DFT results

PBEsol predicts that Fe2GeS2Se in #7 has a computed energy band gap of 0.35 eV. HSE06@PBE gives Ge5O6 in #14 a computed energy band gap of 2.97 eV. PBE predicts that Pb3HgS3Se in Pm has a computed energy band gap of 0.30 eV. PBEsol gives NiZnSn2 in #164 a computed energy band gap of 0.00 eV. AM05 gives InGaN2 in #160 (remark: doubtful: the gap is so narrow that the bands may be crossed or inverted) a computed energy band gap of 0.05 eV. Experimentally, In0.5Ga0.5N (alloy, wurtzite, P63mc) has a band gap of 1.75 eV (film, 295 K, optical absorption). LDA predicts that Hg3S2Te in #156 has a computed energy band gap of 0.00 eV. GW (G0W0@PBEsol) predicts that Pb2ZrTiO6 (PZT 50/50) in #99 has a computed energy band gap of 3.67 eV. PBEsol predicts that trigonal lithium hexafluorozirconate (-1% biaxial strain parallel to (0001)) has a computed energy band gap of 6.87 eV. GW (G0W0@PBE) gives ZnO (zinc(II) oxide) in #216 a computed energy band gap of 1.66 eV. As measured, ZnO (F-43m) has a band gap of 3.27 eV (zinc blende). HSE06@PBE predicts that GaAlSb2 in R3m has a computed energy band gap of 1.09 eV. PBEsol predicts that InGaAlP3 in #44 (using the InGaAlAs3 cell parameters) has a computed energy band gap of 0.81 eV. HSE06 predicts that Hf2N2O in #44 has a computed energy band gap of 3.98 eV. PBE0 predicts that CdS (cadmium(II) sulfide) in #216 (using the CdSe cell parameters) has a computed energy band gap of 2.35 eV. As measured, unstrained CdS (wurtzite, P63mc) has a band gap of 2.53 eV (300 K). HSE06@PBE gives MgZn2O3 in #156 (-3% (0001) biaxial strain, out-of-plane dimension fixed) a computed energy band gap of 3.23 eV. Experimentally, MgZn2O3 (alloy, P63mc) has a band gap of 3.99 eV (film, optical transmission). HSE06@PBE predicts that 4H-ZnS in P63mc (+1.6% biaxial strain in the (0001) plane) has a computed energy band gap of 3.02 eV. As measured, unstrained ZnS (4H, P63mc) has a band gap of 3.85 eV. PBE gives Ba2HgZnO4 in #123 (-2% biaxial strain parallel to (001)) a computed energy band gap of 0.00 eV. LDA predicts that Ga6PAs3Sb2 in #8 (using the In6PAs3Sb2 cell parameters) has a computed energy band gap of 0.00 eV. r²SCAN gives TiSiC2 in #160 (using the ZrSiC2 cell parameters) a computed energy band gap of 1.36 eV. HSE03 predicts that cubic barium titanium oxide in #221 (-3.6% uniaxial strain parallel to [110]) has a computed energy band gap of 2.83 eV. When unstrained BaTiO3 (Pm-3m) is measured, the band gap is 3.41 eV (thermal gap from high-temperature equilibrium conductivity (above 600 C), conductivity minimum vs PO2). LDA predicts that GeSi5N8 in #82 has a computed energy band gap of 3.43 eV. HSE06@PBE gives Cd2SSe in P3m1 (+2.25% biaxial strain in the (11-20) plane, other dimensions held) a computed energy band gap of 1.40 eV. revTPSS gives L12 Fe3Ni a computed energy band gap of 0.00 eV. HSE06 predicts that SnGeSi4 in #156 (+1.5% uniaxial strain parallel to [1-100]) has a computed energy band gap of 0.69 eV. HSE03 predicts that InPS4 in #82 has a computed energy band gap of 3.22 eV. Experimentally, it has a band gap of 3.44 eV. GW (G0W0@PBE) predicts that NaI in Fm-3m has a computed energy band gap of 5.80 eV. In the lab, it shows a band gap of 5.9 eV (rock salt, mostly low-temperature values). r²SCAN predicts that a two-dimensional (2D) nanosheet of GeSSe (-1.6% equibiaxial in-plane strain) has a computed energy band gap of 0.31 eV. r²SCAN predicts that WSeS in P-6m2 has a computed energy band gap of 0.68 eV. When WSeS (P3m1) is measured, the optical gap is 1.84 eV (film, 1 layer, photoluminescence band centre). PBEsol gives Ga2AlSb3 in #8 (remark: doubtful: the gap is so narrow that the bands may be crossed or inverted) a computed energy band gap of 0.11 eV. SCAN gives GeHgTe2 in R-3m a computed energy band gap of 0.00 eV. PBEsol gives GdFe2 in #216 a computed energy band gap of 0.00 eV. HSE06 predicts that HgZnS2 in #156 has a computed energy band gap of 1.37 eV. PBE gives MgZn3O4 in #156 a computed energy band gap of 1.07 eV. As measured, Mg0.25Zn0.75O (alloy, wurtzite, P63mc) has a band gap of 3.8 eV (film, 300 K, optical absorption).